{"formula": "MgMnSi", "sg": "P4/nmm", "xc": "PBEsol", "theoretical band gap [eV]": 0.00}
{"formula": "HfTaGe", "sg": "Ima2", "xc": "PBEsol", "formation energy [eV/atom]": -0.53}
{"formula": "Ga2AlAsSb2", "sg": "I-4m2", "xc": "r²SCAN", "remark": "without LO-TO splitting", "highest zone-center phonon frequency [cm-1]": 264}
{"formula": "ZnS", "sg": "P63mc", "case": "+1% uniaxial strain along [1-100], other dimensions held", "xc": "r2SCAN+D3(BJ)-ATM", "energy relative to the unstrained cell [meV/atom]": 0.789, "uniaxial stress, positive in tension [GPa]": 1.315}
{"formula": "InGa2", "sg": "Fd-3m", "xc": "MN12-SX", "density of states within about 0.2 eV of the Fermi level [states/eV per atom]": 0.386}
{"formula": "Ru3Ga", "sg": "I4/mmm", "case": "on the lattice of Mn3Ga", "xc": "PBEsol", "remark": "without LO-TO splitting", "highest zone-center phonon frequency [cm-1]": 333}
{"formula": "GaAl2PAs2", "sg": "I-4m2", "case": "+2% uniaxial strain along [001], other dimensions held", "xc": "HSE06", "theoretical band gap [eV]": 2.05}
{"formula": "RhCu2In", "sg": "P4/mmm", "case": "+1.2% uniaxial strain along [001]", "xc": "r2SCAN+D3(BJ)-ATM+SOC", "density of states within about 0.2 eV of the Fermi level [states/eV per atom]": 0.224, "mean Fermi velocity [10⁵ m/s]": 7.133, "energy relative to the unstrained cell [meV/atom]": 0.888, "uniaxial stress, positive in tension [GPa]": 1.654}
{"formula": "LaScAuSi2", "sg": "I-4m2", "xc": "PBEsol", "resistivity times mean free path, ρλ (in the basal plane) [10⁻¹⁶ Ω m²]": 30.02, "resistivity times mean free path, ρλ (along c) [10⁻¹⁶ Ω m²]": 15.10, "Poisson's ratio (Hill average)": 0.277, "longitudinal speed of sound in a polycrystal [km/s]": 4.882, "transverse speed of sound in a polycrystal [km/s]": 2.712, "elastic Debye temperature [K]": 330.9}
{"formula": "K3NaSiCN4", "sg": "Cm", "xc": "PBEsol", "remark": "doubtful", "hole mass (harmonic mean over directions) [m_e]": 3.884}
{"formula": "NbAs2", "sg": "C2/m", "case": "+1.5% biaxial strain in the (100) plane", "xc": "PET-OMat-S (machine-learned potential)", "remark": "without LO-TO splitting", "highest zone-center phonon frequency [cm-1]": 260, "experiment": "unstrained NbAs2 (monoclinic, C2/m): highest zone-centre phonon = 300 cm⁻¹ (single crystal, 10 K, polarized Raman scattering)"}
{"formula": "L10 AuCu", "xc": "EAM (force field)", "lowest optical phonon at the zone centre (negative if imaginary) [cm⁻¹]": 148.2}